Computed values

BaSrHf₂O₆ in I4̄2m, No. 121 by a learned potential, harmonic, on a structure that the potential relaxed and DFT didn't -> frequency of the softest zone-centre optic mode with a machine-learning interatomic potential (negative when imaginary) -36 cm⁻¹, MLIP highest zone-center phonon frequency without the non-analytical correction 832 cm⁻¹, lowest phonon frequency at cell-doubling wavevectors from a machine-learning potential (negative if imaginary) 37 cm⁻¹, frequency of the most unstable phonon mode with a machine-learned interatomic potential (negative, or 0 if all modes are stable) -36 cm⁻¹, MLIP maximum phonon frequency 832 cm⁻¹
rhenium pentoxide in Cmmm, No. 65 by a learned potential, harmonic, on a structure that the potential relaxed and DFT didn't -> frequency of the softest zone-centre optic mode with a machine-learning interatomic potential (negative when imaginary) 95 cm⁻¹, MLIP highest zone-center phonon frequency without the non-analytical correction 877 cm⁻¹, lowest phonon frequency at cell-doubling wavevectors from a machine-learning potential (negative if imaginary) 35 cm⁻¹, frequency of the most unstable phonon mode with a machine-learned interatomic potential (negative, or 0 if all modes are stable) 0 cm⁻¹, MLIP maximum phonon frequency 927 cm⁻¹, average phonon frequency from a machine-learning interatomic potential 416 cm⁻¹
CaNbO₄H in P2₁, No. 4 by a learned potential, harmonic, on a structure that the potential relaxed and DFT didn't -> frequency of the softest zone-centre optic mode with a machine-learning interatomic potential (negative when imaginary) 89 cm⁻¹, MLIP highest zone-center phonon frequency without the non-analytical correction 3277 cm⁻¹, lowest phonon frequency at cell-doubling wavevectors from a machine-learning potential (negative if imaginary) 68 cm⁻¹, frequency of the most unstable phonon mode with a machine-learned interatomic potential (negative, or 0 if all modes are stable) 0 cm⁻¹, MLIP maximum phonon frequency 3343 cm⁻¹, average phonon frequency from a machine-learning interatomic potential 559 cm⁻¹
KAgTe in P63/mmc, element: Ag by PET-OMAD, harmonic (on a structure that the potential relaxed and DFT didn't) -> frequency of the softest zone-centre optic mode with a machine-learning interatomic potential (negative when imaginary) 36 cm⁻¹, MLIP highest zone-center phonon frequency without the non-analytical correction 145 cm⁻¹, lowest phonon frequency at cell-doubling wavevectors from a machine-learning potential (negative if imaginary) 24 cm⁻¹, frequency of the most unstable phonon mode with a machine-learned interatomic potential (negative, or 0 if all modes are stable) 0 cm⁻¹, MLIP maximum phonon frequency 164 cm⁻¹, average phonon frequency from a machine-learning interatomic potential 91 cm⁻¹
CsPd₂Bi₂ in C2/m, No. 12 by a learned potential, harmonic, on a structure that the potential relaxed and DFT didn't -> frequency of the softest zone-centre optic mode with a machine-learning interatomic potential (negative when imaginary) 28 cm⁻¹, MLIP highest zone-center phonon frequency without the non-analytical correction 181 cm⁻¹, lowest phonon frequency at cell-doubling wavevectors from a machine-learning potential (negative if imaginary) 15 cm⁻¹, MLIP maximum phonon frequency 181 cm⁻¹
KCu₄Te₅ in Immm, No. 71, element: K by a learned potential, harmonic, on a structure that the potential relaxed and DFT didn't -> frequency of the softest zone-centre optic mode with a machine-learning interatomic potential (negative when imaginary) 26 cm⁻¹, MLIP highest zone-center phonon frequency without the non-analytical correction 192 cm⁻¹, lowest phonon frequency at cell-doubling wavevectors from a machine-learning potential (negative if imaginary) -8 cm⁻¹, frequency of the most unstable phonon mode with a machine-learned interatomic potential (negative, or 0 if all modes are stable) -8 cm⁻¹, MLIP maximum phonon frequency 194 cm⁻¹
Cs₃Li₂AuI₆ in Cmc2₁, No. 36 by a learned potential, harmonic, on a structure that the potential relaxed and DFT didn't -> frequency of the softest zone-centre optic mode with a machine-learning interatomic potential (negative when imaginary) 18 cm⁻¹, MLIP highest zone-center phonon frequency without the non-analytical correction 359 cm⁻¹, lowest phonon frequency at cell-doubling wavevectors from a machine-learning potential (negative if imaginary) 14 cm⁻¹, frequency of the most unstable phonon mode with a machine-learned interatomic potential (negative, or 0 if all modes are stable) 0 cm⁻¹, MLIP maximum phonon frequency 362 cm⁻¹, average phonon frequency from a machine-learning interatomic potential 98 cm⁻¹
Na2PdCl4 in P4/mmm by a learned potential, harmonic, on a structure that the potential relaxed and DFT didn't -> frequency of the softest zone-centre optic mode with a machine-learning interatomic potential (negative when imaginary) -28 cm⁻¹, MLIP highest zone-center phonon frequency without the non-analytical correction 357 cm⁻¹, lowest phonon frequency at cell-doubling wavevectors from a machine-learning potential (negative if imaginary) -55 cm⁻¹, frequency of the most unstable phonon mode with a machine-learned interatomic potential (negative, or 0 if all modes are stable) -55 cm⁻¹, MLIP maximum phonon frequency 373 cm⁻¹
wurtzite InP in P63mc by PET-MAD, harmonic (on a structure that the potential relaxed and DFT didn't) -> frequency of the softest zone-centre optic mode with a machine-learning interatomic potential (negative when imaginary) 54 cm⁻¹, MLIP highest zone-center phonon frequency without the non-analytical correction 322 cm⁻¹, lowest phonon frequency at cell-doubling wavevectors from a machine-learning potential (negative if imaginary) 44 cm⁻¹, frequency of the most unstable phonon mode with a machine-learned interatomic potential (negative, or 0 if all modes are stable) 0 cm⁻¹, MLIP maximum phonon frequency 340 cm⁻¹, average phonon frequency from a machine-learning interatomic potential 202 cm⁻¹; vs measured: InP (zinc blende, F-43m): highest zone-centre phonon = 305 cm⁻¹ (single crystal, 300 K, Raman scattering)
NaBC₂O₆ in P4̄m2, No. 115 by a learned potential, harmonic, on a structure that the potential relaxed and DFT didn't -> frequency of the softest zone-centre optic mode with a machine-learning interatomic potential (negative when imaginary) -82 cm⁻¹, MLIP highest zone-center phonon frequency without the non-analytical correction 1732 cm⁻¹, lowest phonon frequency at cell-doubling wavevectors from a machine-learning potential (negative if imaginary) -95 cm⁻¹, frequency of the most unstable phonon mode with a machine-learned interatomic potential (negative, or 0 if all modes are stable) -95 cm⁻¹, MLIP maximum phonon frequency 1806 cm⁻¹
Ti2TaH2 in I4/mmm, element: Ta by PET-OMAD, harmonic (on a structure that the potential relaxed and DFT didn't) -> frequency of the softest zone-centre optic mode with a machine-learning interatomic potential (negative when imaginary) 128 cm⁻¹, MLIP highest zone-center phonon frequency without the non-analytical correction 1328 cm⁻¹, lowest phonon frequency at cell-doubling wavevectors from a machine-learning potential (negative if imaginary) 54 cm⁻¹, frequency of the most unstable phonon mode with a machine-learned interatomic potential (negative, or 0 if all modes are stable) 0 cm⁻¹, MLIP maximum phonon frequency 1328 cm⁻¹, average phonon frequency from a machine-learning interatomic potential 600 cm⁻¹
Na₃BeF₅ in Fm3̄m, No. 225 by a learned potential, harmonic, on a structure that the potential relaxed and DFT didn't -> frequency of the softest zone-centre optic mode with a machine-learning interatomic potential (negative when imaginary) -45 cm⁻¹, MLIP highest zone-center phonon frequency without the non-analytical correction 872 cm⁻¹, lowest phonon frequency at cell-doubling wavevectors from a machine-learning potential (negative if imaginary) -22 cm⁻¹, frequency of the most unstable phonon mode with a machine-learned interatomic potential (negative, or 0 if all modes are stable) -45 cm⁻¹, MLIP maximum phonon frequency 941 cm⁻¹
BaSbO₃ in P1̄, No. 2 by a learned potential, harmonic, on a structure that the potential relaxed and DFT didn't -> frequency of the softest zone-centre optic mode with a machine-learning interatomic potential (negative when imaginary) 34 cm⁻¹, MLIP highest zone-center phonon frequency without the non-analytical correction 693 cm⁻¹, lowest phonon frequency at cell-doubling wavevectors from a machine-learning potential (negative if imaginary) -23 cm⁻¹, frequency of the most unstable phonon mode with a machine-learned interatomic potential (negative, or 0 if all modes are stable) -23 cm⁻¹, MLIP maximum phonon frequency 706 cm⁻¹; vs measured: BaSbO3 (breathing-distorted cubic perovskite, Fm-3m): highest zone-centre phonon = 672 cm⁻¹ (powder, Raman scattering)
CsBaAu₄ in P6/mmm, No. 191, element: Au by a learned potential, harmonic, on a structure that the potential relaxed and DFT didn't -> frequency of the softest zone-centre optic mode with a machine-learning interatomic potential (negative when imaginary) 42 cm⁻¹, MLIP highest zone-center phonon frequency without the non-analytical correction 115 cm⁻¹, lowest phonon frequency at cell-doubling wavevectors from a machine-learning potential (negative if imaginary) 19 cm⁻¹, frequency of the most unstable phonon mode with a machine-learned interatomic potential (negative, or 0 if all modes are stable) 0 cm⁻¹, MLIP maximum phonon frequency 124 cm⁻¹, average phonon frequency from a machine-learning interatomic potential 72 cm⁻¹
Re₃SnAs₆ in R3̄m, No. 166, element: Sn by a learned potential, harmonic, on a structure that the potential relaxed and DFT didn't -> frequency of the softest zone-centre optic mode with a machine-learning interatomic potential (negative when imaginary) 75 cm⁻¹, MLIP highest zone-center phonon frequency without the non-analytical correction 274 cm⁻¹, lowest phonon frequency at cell-doubling wavevectors from a machine-learning potential (negative if imaginary) 70 cm⁻¹, frequency of the most unstable phonon mode with a machine-learned interatomic potential (negative, or 0 if all modes are stable) 0 cm⁻¹, MLIP maximum phonon frequency 283 cm⁻¹, average phonon frequency from a machine-learning interatomic potential 188 cm⁻¹
ZrTa₂H₃ in R3̄m, No. 166, element: H by a learned potential, harmonic, on a structure that the potential relaxed and DFT didn't -> frequency of the softest zone-centre optic mode with a machine-learning interatomic potential (negative when imaginary) 108 cm⁻¹, MLIP highest zone-center phonon frequency without the non-analytical correction 1558 cm⁻¹, lowest phonon frequency at cell-doubling wavevectors from a machine-learning potential (negative if imaginary) 70 cm⁻¹, frequency of the most unstable phonon mode with a machine-learned interatomic potential (negative, or 0 if all modes are stable) 0 cm⁻¹, MLIP maximum phonon frequency 1558 cm⁻¹, average phonon frequency from a machine-learning interatomic potential 737 cm⁻¹
trisodium vanadate in C2, No. 5 by a learned potential, harmonic, on a structure that the potential relaxed and DFT didn't -> frequency of the softest zone-centre optic mode with a machine-learning interatomic potential (negative when imaginary) 111 cm⁻¹, MLIP highest zone-center phonon frequency without the non-analytical correction 829 cm⁻¹, lowest phonon frequency at cell-doubling wavevectors from a machine-learning potential (negative if imaginary) -84 cm⁻¹, frequency of the most unstable phonon mode with a machine-learned interatomic potential (negative, or 0 if all modes are stable) -84 cm⁻¹, MLIP maximum phonon frequency 910 cm⁻¹
CaRhSi₂ in Cmcm, No. 63, element: Rh by a learned potential, harmonic, on a structure that the potential relaxed and DFT didn't -> frequency of the softest zone-centre optic mode with a machine-learning interatomic potential (negative when imaginary) 67 cm⁻¹, MLIP highest zone-center phonon frequency without the non-analytical correction 432 cm⁻¹, lowest phonon frequency at cell-doubling wavevectors from a machine-learning potential (negative if imaginary) 47 cm⁻¹, frequency of the most unstable phonon mode with a machine-learned interatomic potential (negative, or 0 if all modes are stable) 0 cm⁻¹, MLIP maximum phonon frequency 433 cm⁻¹, average phonon frequency from a machine-learning interatomic potential 220 cm⁻¹
LiTl₂CuS₂ in P4̄m2, No. 115, element: Cu by a learned potential, harmonic, on a structure that the potential relaxed and DFT didn't -> frequency of the softest zone-centre optic mode with a machine-learning interatomic potential (negative when imaginary) 32 cm⁻¹, MLIP highest zone-center phonon frequency without the non-analytical correction 399 cm⁻¹, lowest phonon frequency at cell-doubling wavevectors from a machine-learning potential (negative if imaginary) 19 cm⁻¹, frequency of the most unstable phonon mode with a machine-learned interatomic potential (negative, or 0 if all modes are stable) 0 cm⁻¹, MLIP maximum phonon frequency 416 cm⁻¹, average phonon frequency from a machine-learning interatomic potential 161 cm⁻¹
Na₂Al₂B₂O₇ in P3̄1c, No. 163 by a learned potential, harmonic, on a structure that the potential relaxed and DFT didn't -> frequency of the softest zone-centre optic mode with a machine-learning interatomic potential (negative when imaginary) -71 cm⁻¹, MLIP highest zone-center phonon frequency without the non-analytical correction 1299 cm⁻¹, lowest phonon frequency at cell-doubling wavevectors from a machine-learning potential (negative if imaginary) -75 cm⁻¹, frequency of the most unstable phonon mode with a machine-learned interatomic potential (negative, or 0 if all modes are stable) -75 cm⁻¹, MLIP maximum phonon frequency 1446 cm⁻¹
La₄Zn₃As₈ in P4̄2m, No. 111 by PET-MAD, harmonic, on a structure that the potential relaxed and DFT didn't -> frequency of the softest zone-centre optic mode with a machine-learning interatomic potential (negative when imaginary) 41 cm⁻¹, MLIP highest zone-center phonon frequency without the non-analytical correction 209 cm⁻¹, lowest phonon frequency at cell-doubling wavevectors from a machine-learning potential (negative if imaginary) 30 cm⁻¹, frequency of the most unstable phonon mode with a machine-learned interatomic potential (negative, or 0 if all modes are stable) -44 cm⁻¹, MLIP maximum phonon frequency 209 cm⁻¹
PrYPd₂ in Fm3̄m, No. 225 by a learned potential, harmonic, on a structure that the potential relaxed and DFT didn't -> frequency of the softest zone-centre optic mode with a machine-learning interatomic potential (negative when imaginary) 63 cm⁻¹, MLIP highest zone-center phonon frequency without the non-analytical correction 150 cm⁻¹, lowest phonon frequency at cell-doubling wavevectors from a machine-learning potential (negative if imaginary) 30 cm⁻¹, frequency of the most unstable phonon mode with a machine-learned interatomic potential (negative, or 0 if all modes are stable) 0 cm⁻¹, MLIP maximum phonon frequency 165 cm⁻¹, average phonon frequency from a machine-learning interatomic potential 90 cm⁻¹
HfBeB in Pmmm by PET-MAD, harmonic (on a structure that the potential relaxed and DFT didn't) -> frequency of the softest zone-centre optic mode with a machine-learning interatomic potential (negative when imaginary) 133 cm⁻¹, MLIP highest zone-center phonon frequency without the non-analytical correction 705 cm⁻¹, lowest phonon frequency at cell-doubling wavevectors from a machine-learning potential (negative if imaginary) 90 cm⁻¹, frequency of the most unstable phonon mode with a machine-learned interatomic potential (negative, or 0 if all modes are stable) 0 cm⁻¹, MLIP maximum phonon frequency 713 cm⁻¹, average phonon frequency from a machine-learning interatomic potential 387 cm⁻¹
uranyl metavanadate in Pban, No. 50 by PET-OMat, harmonic, on a structure that the potential relaxed and DFT didn't -> frequency of the softest zone-centre optic mode with a machine-learning interatomic potential (negative when imaginary) 33 cm⁻¹, MLIP highest zone-center phonon frequency without the non-analytical correction 923 cm⁻¹, lowest phonon frequency at cell-doubling wavevectors from a machine-learning potential (negative if imaginary) -35 cm⁻¹, frequency of the most unstable phonon mode with a machine-learned interatomic potential (negative, or 0 if all modes are stable) -35 cm⁻¹, MLIP maximum phonon frequency 1010 cm⁻¹